According to LDA, BaSr2Sn3O6 in C2 has a mean bond length between the Sn site and its 4 nearest neighbours of 2.132 Å.
According to mBJ, ordered ZnS$_{0.5}$Te$_{0.5}$ in No. 156 has a calculated band gap E$_g$ of 1.57 eV. Experiment gives ZnS0.5Te0.5 (alloy) a band gap of 2.36 eV.
According to PET-MAD-S 1.6 (machine-learned potential), the scandium indium yttrium nitride ScIn$_2$YN$_4$ in No. 156 (remark: without LO-TO splitting) has a highest Γ-point phonon frequency of 632 cm-1.
At the MACE-MPA-0+D3(BJ) (machine-learned potential) level, the scandium tantalum oxide ScTaO$_4$ in No. 65 shows an arithmetic mean of the Voigt and Reuss shear moduli of 89.00 GPa and a Young's modulus E in the Hill approximation of 232.2 GPa.
At the EAM (force field) level, Ta$_6$PtPd intermetallic in No. 123 shows a mean atomic volume of 17.9 Å3/atom.
According to WC, the bismuth iron oxide BiFeO$_3$ in No. 161 (biaxial ε$_∥$ = +1.5%, (0001) plane) (remark: not the ground state) has a N(E) within ~0.2 eV of E$_F$ of 0.551 states/eV per atom, a spin polarization P close to the Fermi level of -49.36 % and a maximum local spin moment of 3.026 μB. In experiments on unstrained BiFeO3 (R3c), the ordered moment is 3.8 μB (for Fe, approximate).
At the PBE+U level, Eu3Ni2Si in Fd-3m shows an a of 12.91 Å.
According to HSE06, the barium silicide Ba$_2$Si in No. 225 has a calculated band gap E$_g$ of 0.33 eV.
At the r2SCAN level, a 2D sheet of GeP (both in-plane lattice constants changed by -1%) shows an IP of 5.88 eV.
At the PBE+SOC level, InGaPSb in P3m1 (+4.5% shear strain between [1-100] and [11-20]) shows a calculated band gap E$_g$ of 0.00 eV.
According to r2SCAN, TaN in P63/mmc (-1% biaxial strain in the (11-20) plane) has a mean atomic volume of 10.5 Å3/atom. Experimentally, unstrained TaN (P63/mmc) has a volume of 9.89 Å³/atom (diffraction).
According to HSE06@PBE, ordered Cd$_{0.25}$Hg$_{0.25}$Zn$_{0.5}$Te in No. 82 (uniaxially strained by +2.25% along [110]) has a calculated smallest valence-to-conduction band gap at the same k-point of 1.245 eV.
At the Stillinger-Weber (force field) level, ordered HgS$_{0.25}$Se$_{0.25}$Te$_{0.5}$ in No. 156 shows a mean atomic volume of 29.9 Å3/atom.
According to MACE-MPA-0 (machine-learned potential), Y2AlBN4 in Cm has a mean atomic volume of 13.4 Å3/atom.
According to LDA, delafossite AlAgO$_2$ in No. 166 has a mean atomic volume of 10.1 Å3/atom. In experiments on AlAgO2 (P63/mmc), the volume is 11.09 Å³/atom (diffraction).
At the PBE level, InGaAl5As7 in Cm shows an a of 17.86 Å, a b of 4.099 Å, a cell parameter along the c axis of 10.04 Å, a ρ of 4.113 g/cm3, an avg. NN distance r$_{NN}$ of 2.492 Å and a lattice angle β of the conventional cell of 112.0 °.
According to PET-OMat-S (machine-learned potential), Ge$_3$Si$_2$C$_3$ in No. 156 (remark: doubtful: it includes the strain energy of another functional's geometry) has an E$_f$ of 0.28 eV per atom.
At the vdW-DF-C09 level, CdCrO2 in P4/mmm (remark: not the ground state) shows a N(E) within ~0.2 eV of E$_F$ of 0.573 states/eV per atom, a Fermi-surface average of v$_F$ of 2.470 10⁵ m/s, a spin polarization P close to the Fermi level of 78.43 % and a maximum local spin moment of 2.964 μB.
According to PBEsol, CoPtNi2Si4 in Pm has an E$_f$ of -0.66 eV per atom.
According to PET-OMat-S (machine-learned potential), SiC in No. 156 has an E$_f$ of 0.19 eV per atom. Experimentally, SiC (phase not stated) has a formation enthalpy of -65.3 kJ/mol (298 K, marked uncertain).
According to PBE, ordered Hf$_{0.5}$Ti$_{0.5}$O$_2$ in No. 47 (sheared by +4.5% between the [100] and [010] axes) (remark: doubtful) has an electron effective mass m* of 1.02 m_0.
According to LAK, ordered PbHf$_{0.5}$Ti$_{0.5}$O$_3$ in No. 25 (remark: doubtful) has a direction-averaged hole mass m$_h$ (harmonic mean) of 0.594 m_0.
At the MACE-MPA-0+D3(BJ) (machine-learned potential) level, BiSbS3 in R3m (+3% uniaxial strain along [1-100], other dimensions held) shows a ΔE vs. the undeformed cell of 4.842 meV/atom and a tension-positive uniaxial stress of 2.006 GPa.
According to PBE, TiNbAl$_2$ intermetallic in No. 47 (pressurized to 3 GPa) has a calculated band gap E$_g$ of 0.00 eV.
At the SevenNet-l3i5 (machine-learned potential) level, the barium tantalum tin oxide Ba$_2$TaSnO$_6$ in No. 123 shows a lowest zone-centre optic mode frequency (negative when imaginary) of -76.47 cm-1.
According to PBE, AlIn$_2$N$_2$As in No. 156 (remark: doubtful: the cell is unstable against strain in DFT) has an elastic stiffness constant C$_{11}$ of 134.7 GPa, an elastic stiffness constant C$_{12}$ of 61.91 GPa, an elastic stiffness constant C$_{13}$ of 15.07 GPa, an elastic stiffness constant C$_{33}$ of 40.80 GPa and an elastic stiffness constant C$_{44}$ of -24.25 GPa.
According to PBEsol, Li$_7$SbO$_6$ in No. 146 has an electron effective mass m* of 0.65 m_0.
According to GLLB-SC, ordered Cd$_{0.5}$Zn$_{0.5}$S in No. 156 (uniaxially strained by +0.75% along [1$\bar{1}$00]) has a direction-averaged hole mass m$_h$ (harmonic mean) of 0.497 m_0.
According to r²SCAN+rVV10, ordered W$_{0.75}$Mo$_{0.25}$Se$_2$ in No. 187 has a mean atomic volume of 20.7 Å3/atom.
According to PBEsol, ordered Hf$_{0.5}$Ti$_{0.5}$B$_2$ in No. 191 (uniaxially strained by +3.6% along [0001]) (remark: without LO-TO splitting) has a highest Γ-point phonon frequency of 886 cm-1.
According to vdW-DF-cx, ordered Ta$_{0.5}$Nb$_{0.5}$N in No. 187 (remark: doubtful) has a N(E) within ~0.2 eV of E$_F$ of 0.066 states/eV per atom.
According to PBE+D3, PbHgTe2 in R3m has a direction-averaged hole mass m$_h$ (harmonic mean) of 0.356 m_0.